DFT results

Q: What does PET-MAD, harmonic (on a structure that the potential relaxed and DFT didn't) give for K2S5Zr2 (space group C2/m)?
A: The frequency of the softest zone-centre optic mode with a machine-learning interatomic potential (negative when imaginary) is 45 1/cm, the ω_max(Γ) (MLIP, no LO-TO splitting) is 378 1/cm, the lowest cell-doubling zone-boundary phonon frequency (MLIP, imaginary modes shown as negative) is 16 1/cm, the imaginary soft-mode frequency from an ML potential (most negative value, 0 if none) is 0 1/cm, the maximum phonon frequency (machine-learning potential) is 383 1/cm and the ⟨ωph⟩ (ML potential) is 188 1/cm.

Q: What does a learned potential, harmonic, on a structure that the potential relaxed and DFT didn't give for spinel CaFe2O4?
A: The frequency of the softest zone-centre optic mode with a machine-learning interatomic potential (negative when imaginary) is 144 1/cm, the ω_max(Γ) (MLIP, no LO-TO splitting) is 677 1/cm, the lowest cell-doubling zone-boundary phonon frequency (MLIP, imaginary modes shown as negative) is 72 1/cm, the imaginary soft-mode frequency from an ML potential (most negative value, 0 if none) is 0 1/cm, the maximum phonon frequency (machine-learning potential) is 677 1/cm and the ⟨ωph⟩ (ML potential) is 339 1/cm.
As measured, CaFe2O4 (Pnma) has a highest zone-centre phonon of 654 cm⁻¹ (single crystal, 300 K, polarized Raman scattering).

Task: estimate the PET-OMat, harmonic (on a structure that the potential relaxed and DFT didn't) result for NbTeSe (space group Pmma).
Answer: frequency of the softest zone-centre optic mode with a machine-learning interatomic potential (negative when imaginary) 21 1/cm, ω_max(Γ) (MLIP, no LO-TO splitting) 273 1/cm, lowest cell-doubling zone-boundary phonon frequency (MLIP, imaginary modes shown as negative) 15 1/cm, imaginary soft-mode frequency from an ML potential (most negative value, 0 if none) 0 1/cm, maximum phonon frequency (machine-learning potential) 273 1/cm and ⟨ωph⟩ (ML potential) 143 1/cm

Q: What does PET-OMat, harmonic (on a structure that the potential relaxed and DFT didn't) give for LiO2V (space group Cmcm)?
A: The frequency of the softest zone-centre optic mode with a machine-learning interatomic potential (negative when imaginary) is -46 1/cm, the ω_max(Γ) (MLIP, no LO-TO splitting) is 633 1/cm, the lowest cell-doubling zone-boundary phonon frequency (MLIP, imaginary modes shown as negative) is -33 1/cm, the imaginary soft-mode frequency from an ML potential (most negative value, 0 if none) is -46 1/cm and the maximum phonon frequency (machine-learning potential) is 638 1/cm.

Task: estimate the PET-MAD, harmonic (on a structure that the potential relaxed and DFT didn't) result for As5Cl7S6 (space group P1).
Answer: frequency of the softest zone-centre optic mode with a machine-learning interatomic potential (negative when imaginary) 13 1/cm, ω_max(Γ) (MLIP, no LO-TO splitting) 467 1/cm, lowest cell-doubling zone-boundary phonon frequency (MLIP, imaginary modes shown as negative) -14 1/cm, imaginary soft-mode frequency from an ML potential (most negative value, 0 if none) -14 1/cm and maximum phonon frequency (machine-learning potential) 478 1/cm

Q: What does PET-OMat, harmonic (on a structure that the potential relaxed and DFT didn't) give for Ba2CrNpO6 (space group P4/mmm)?
A: The frequency of the softest zone-centre optic mode with a machine-learning interatomic potential (negative when imaginary) is 84 1/cm, the ω_max(Γ) (MLIP, no LO-TO splitting) is 615 1/cm, the lowest cell-doubling zone-boundary phonon frequency (MLIP, imaginary modes shown as negative) is -112 1/cm, the imaginary soft-mode frequency from an ML potential (most negative value, 0 if none) is -112 1/cm and the maximum phonon frequency (machine-learning potential) is 625 1/cm.

Task: estimate the a learned potential, harmonic, on a structure that the potential relaxed and DFT didn't result for Li2HfCl4F2 (space group I4/mmm).
Answer: frequency of the softest zone-centre optic mode with a machine-learning interatomic potential (negative when imaginary) 30 1/cm, ω_max(Γ) (MLIP, no LO-TO splitting) 444 1/cm, lowest cell-doubling zone-boundary phonon frequency (MLIP, imaginary modes shown as negative) 15 1/cm, imaginary soft-mode frequency from an ML potential (most negative value, 0 if none) 0 1/cm, maximum phonon frequency (machine-learning potential) 623 1/cm and ⟨ωph⟩ (ML potential) 229 1/cm

Task: estimate the PET-OMat, harmonic (on a structure that the potential relaxed and DFT didn't) result for NaNi3O6 (space group C2/m).
Answer: frequency of the softest zone-centre optic mode with a machine-learning interatomic potential (negative when imaginary) 47 1/cm, ω_max(Γ) (MLIP, no LO-TO splitting) 630 1/cm, lowest cell-doubling zone-boundary phonon frequency (MLIP, imaginary modes shown as negative) 17 1/cm, imaginary soft-mode frequency from an ML potential (most negative value, 0 if none) 0 1/cm, maximum phonon frequency (machine-learning potential) 641 1/cm and ⟨ωph⟩ (ML potential) 398 1/cm

Q: What does a learned potential, harmonic, on a structure that the potential relaxed and DFT didn't give for Gd4O5Se (space group P-3m1)?
A: The frequency of the softest zone-centre optic mode with a machine-learning interatomic potential (negative when imaginary) is 66 1/cm, the ω_max(Γ) (MLIP, no LO-TO splitting) is 509 1/cm, the lowest cell-doubling zone-boundary phonon frequency (MLIP, imaginary modes shown as negative) is 40 1/cm, the imaginary soft-mode frequency from an ML potential (most negative value, 0 if none) is 0 1/cm, the maximum phonon frequency (machine-learning potential) is 552 1/cm and the ⟨ωph⟩ (ML potential) is 264 1/cm.

Task: estimate the a learned potential, harmonic, on a structure that the potential relaxed and DFT didn't result for NaCu3Se2 (space group P63mc).
Answer: frequency of the softest zone-centre optic mode with a machine-learning interatomic potential (negative when imaginary) 13 1/cm, ω_max(Γ) (MLIP, no LO-TO splitting) 254 1/cm, lowest cell-doubling zone-boundary phonon frequency (MLIP, imaginary modes shown as negative) -51 1/cm, imaginary soft-mode frequency from an ML potential (most negative value, 0 if none) -51 1/cm and maximum phonon frequency (machine-learning potential) 254 1/cm

Q: What does PET-MAD, harmonic (on a structure that the potential relaxed and DFT didn't) give for BiI (space group P21/m)?
A: The frequency of the softest zone-centre optic mode with a machine-learning interatomic potential (negative when imaginary) is 9 1/cm, the ω_max(Γ) (MLIP, no LO-TO splitting) is 133 1/cm, the lowest cell-doubling zone-boundary phonon frequency (MLIP, imaginary modes shown as negative) is 6 1/cm, the imaginary soft-mode frequency from an ML potential (most negative value, 0 if none) is 0 1/cm, the maximum phonon frequency (machine-learning potential) is 136 1/cm and the ⟨ωph⟩ (ML potential) is 69 1/cm.
As measured, BiI (C2/m) has a highest zone-centre phonon of 115 cm⁻¹ (polarised Raman at room temperature).

Task: estimate the PET-MAD, harmonic, on a structure that the potential relaxed and DFT didn't result for Ag3O3Tl (space group R-3c).
Answer: frequency of the softest zone-centre optic mode with a machine-learning interatomic potential (negative when imaginary) -23 1/cm, ω_max(Γ) (MLIP, no LO-TO splitting) 521 1/cm, lowest cell-doubling zone-boundary phonon frequency (MLIP, imaginary modes shown as negative) 15 1/cm, imaginary soft-mode frequency from an ML potential (most negative value, 0 if none) -23 1/cm and maximum phonon frequency (machine-learning potential) 521 1/cm